Q: What does rev-vdW-DF2 give for MoSTe [R3m]?
A: The calculated lowest direct band-gap energy E$_{dir}$ is 1.397 eV.

Q: What does DFT (PBEsol) give for HfZrO4 [P21/m] (+0.5% uniaxial strain along [100])?
A: The calculated lowest direct band-gap energy E$_{dir}$ is 4.325 eV.

Q: What does DFT-LDA give for ordered In$_{0.5}$Al$_{0.5}$N [No. 156] (uniaxial strain ε = -3% along [0001])?
A: The calculated lowest direct band-gap energy E$_{dir}$ is 0.905 eV.
Measurements on In0.5Al0.5N (alloy, wurtzite, P63mc) find an optical gap of 2.56 eV (film, sputtered on sapphire, degenerate n-type 10^20-10^21 cm-3, Burstein-Moss shifted).

Task: estimate the HSEsol result for rutile (TiO$_{2}$) (uniaxial strain ε = -1.2% along [001]).
Answer: calculated lowest direct band-gap energy E$_{dir}$ 3.295 eV
In the lab, unstrained TiO2 (rutile, P42/mnm) shows a smallest direct gap of 3.2 eV.

Task: estimate the PBE+D3(BJ) result for ordered W$_{0.5}$Mo$_{0.5}$S$_{0.75}$Se$_{1.25}$ [No. 6] (biaxial ε$_{∥}$ = +1.2%, (001) plane).
Answer: calculated lowest direct band-gap energy E$_{dir}$ 1.202 eV

Q: What does HSE06@PBE give for Ga$_{2}$AlPAs$_{2}$ [No. 6] (biaxial ε$_{∥}$ = -2%, (001) plane)?
A: The calculated lowest direct band-gap energy E$_{dir}$ is 1.799 eV.

Q: What does PBE0 give for CaPbTi$_{2}$O$_{6}$ [No. 123] (at 8 GPa)?
A: The calculated lowest direct band-gap energy E$_{dir}$ is 3.412 eV.

Task: estimate the hybrid DFT (HSE06) result for CdI2-type MgI$_{2}$ (biaxial ε$_{∥}$ = -1%, (0001) plane).
Answer: calculated lowest direct band-gap energy E$_{dir}$ 4.851 eV

Q: What does B3LYP give for ordered Si$_{0.5}$Ge$_{2.5}$N$_{4}$ [No. 6] (biaxial ε$_{∥}$ = +1.6%, (001) plane)?
A: The calculated lowest direct band-gap energy E$_{dir}$ is 4.286 eV.

Task: estimate the rev-vdW-DF2 result for Ge$_{2}$As$_{2}$Te$_{5}$ [No. 164] (at 2 GPa).
Answer: calculated lowest direct band-gap energy E$_{dir}$ 0.187 eV

Task: estimate the hybrid DFT (HSE06) result for BaPbTi$_{2}$O$_{6}$ [No. 25] (biaxial ε$_{∥}$ = +1.5%, (100) plane).
Answer: calculated lowest direct band-gap energy E$_{dir}$ 4.072 eV

Q: What does PBE+D3 give for K$_{2}$AgTlF$_{6}$ [No. 225]?
A: The calculated lowest direct band-gap energy E$_{dir}$ is 0.177 eV.

Q: What does GW (G0W0 from PBEsol) give for In2Si2O7 [C2/m]?
A: The calculated lowest direct band-gap energy E$_{dir}$ is 4.997 eV.

Q: What does HSE06@PBE give for a sheet of HfZrSiGeTe8 (+1% uniaxial strain along a shortest lattice vector)?
A: The calculated lowest direct band-gap energy E$_{dir}$ is 1.394 eV.

Q: What does AM05+U give for ordered Zr$_{0.5}$Ti$_{0.5}$O$_{2}$ [No. 65]?
A: The calculated lowest direct band-gap energy E$_{dir}$ is 2.548 eV.
Experimentally, Zr0.5Ti0.5O2 (alloy, Pbcn) has a band gap of 3.65 eV (diffuse reflectance at room temperature).

Q: What does optB88-vdW give for WMoS4 [P-6m2] (+3% biaxial strain in the (0001) plane)?
A: The calculated lowest direct band-gap energy E$_{dir}$ is 1.245 eV.
As measured, unstrained Mo0.5W0.5S2 (alloy, 2H, P63/mmc) has a smallest direct gap of 1.94 eV (80 K, reflectance spectroscopy).

Task: estimate the GW (G0W0 from PBE) result for NaBiS$_{2}$ [No. 166] (uniaxial strain ε = +3% along [11-20]).
Answer: calculated lowest direct band-gap energy E$_{dir}$ 2.181 eV
When NaBiS2 (alloy, Fm-3m) is measured, the band gap is 1.4 eV (nanostructure, optical absorption).

Q: What does GW (G0W0 from PBE) give for KAlMo2O8 [P-3m1] (at 6 GPa)?
A: The calculated lowest direct band-gap energy E$_{dir}$ is 6.413 eV.

Task: estimate the PBE0 result for 1T-HfS$_{2}$ [No. 164] (biaxial ε$_{∥}$ = -1.5%, (0001) plane).
Answer: calculated lowest direct band-gap energy E$_{dir}$ 3.313 eV

Task: estimate the SCAN result for CuGaPCl [No. 24] (biaxial ε$_{∥}$ = +2%, (100) plane).
Answer: calculated lowest direct band-gap energy E$_{dir}$ 1.141 eV

Q: What does DFT-LDA give for Ba$_{2}$PbHf$_{3}$O$_{9}$ [No. 123]?
A: The calculated lowest direct band-gap energy E$_{dir}$ is 3.332 eV.

Task: estimate the PBE0@PBE result for ordered In$_{0.25}$Al$_{0.75}$N [No. 156] (at 15 GPa).
Answer: calculated lowest direct band-gap energy E$_{dir}$ 3.467 eV

Task: estimate the DFT (PBE) result for tetragonal SrC$_{2}$.
Answer: calculated lowest direct band-gap energy E$_{dir}$ 2.472 eV

Task: estimate the HSE06@PBE result for TeMoO$_{6}$ [No. 127] (at 10 GPa).
Answer: calculated lowest direct band-gap energy E$_{dir}$ 2.378 eV